Simulation summary

magnesium germanium nitride (MgGeN2) (P3m1), (0001) in-plane biaxial strain of +1% by hybrid DFT (HSE06) => calculated smallest direct gap 1.325 eV; vs lab value: MgGeN2 (Pna21): band gap 4.28 eV (film, optical transmittance)
ordered Sn0.125Si0.875 (P-4m2) by GW (G0W0@PBE) => calculated smallest direct gap 0.824 eV